Computed values

MgAl2O4 spinel (space group Fd-3m) by PBEsol → volume 9.5 Å³ per atom [measured: volume = 9.87 Å³/atom (diffraction)]
Be2C (space group Fm-3m) by B3LYP → volume 6.7 Å³ per atom [measured: volume = 6.77 Å³/atom (diffraction)]